{"compound": "TiBa3O5", "space_group": "R3c, rhombohedral", "method": "r2SCAN meta-GGA", "calculated lowest direct bandgap [eV]": 3.60}
{"compound": "NH4NaLi2Lu3Be2F17", "space_group": "R3, rhombohedral", "method": "PBE0", "calculated lowest direct bandgap [eV]": 9.44, "crystal density [g/cm^3]": 4.38, "signed distance to the hull of all other phases (positive above) [meV per atom]": 69}
{"compound": "normal spinel magnesium aluminum oxide", "method": "HSE06 hybrid DFT", "calculated lowest direct bandgap [eV]": 7.19}
{"compound": "tetragonal rutile stannic oxide", "method": "HSE06 hybrid DFT", "calculated lowest direct bandgap [eV]": 2.84, "experiment": "band gap 3.7 eV (n-type)"}
{"compound": "SnAl2Mg3Te8", "space_group": "P-4, tetragonal", "method": "HSE06 hybrid DFT", "calculated lowest direct bandgap [eV]": 1.35, "calculated band gap including spin-orbit coupling [eV]": 1.09}
{"compound": "TiPbBa2O6", "space_group": "Fm-3m, cubic", "method": "HSE06 hybrid DFT", "calculated lowest direct bandgap [eV]": 3.00, "calculated band gap including spin-orbit coupling [eV]": 2.97}
{"compound": "rock-salt ZnS", "space_group": "Fm-3m", "method": "HSE06 hybrid DFT", "calculated lowest direct bandgap [eV]": 3.45, "experiment": "ZnS (zincblende, F-43m): band gap 3.54 eV (300 K, direct)"}
{"compound": "InGeSbO6", "space_group": "P321", "method": "HSE06 hybrid DFT", "calculated lowest direct bandgap [eV]": 3.54}
{"compound": "La2ScAlO6", "space_group": "I4/m", "method": "r2SCAN meta-GGA", "calculated lowest direct bandgap [eV]": 4.00}
{"compound": "BeGeN2", "space_group": "Pna21", "method": "HSE06 hybrid DFT", "calculated lowest direct bandgap [eV]": 5.00, "calculated band gap including spin-orbit coupling [eV]": 5.00, "experiment": "BeGeN2 (Pmc21): band gap 4.9 eV (powder, diffuse reflectance)"}
{"compound": "silicon dioxide", "space_group": "I-43m, cubic", "method": "HSE06 hybrid DFT", "calculated lowest direct bandgap [eV]": 7.67, "experiment": "SiO2 (P42/mnm): optical gap 8.75 eV (single crystal, 290 K, optical absorption threshold)"}
{"compound": "ordered In0.5Ga1.5O3", "space_group": "P-1, triclinic", "method": "HSE06 hybrid DFT", "calculated lowest direct bandgap [eV]": 3.78, "calculated band gap including spin-orbit coupling [eV]": 3.76, "experiment": "In0.5Ga1.5O3 (alloy): band gap 4.55 eV (film); In0.5Ga1.5O3 (alloy, monoclinic beta-Ga2O3 type (dominant), C2/m): band gap 4.55 eV (film)"}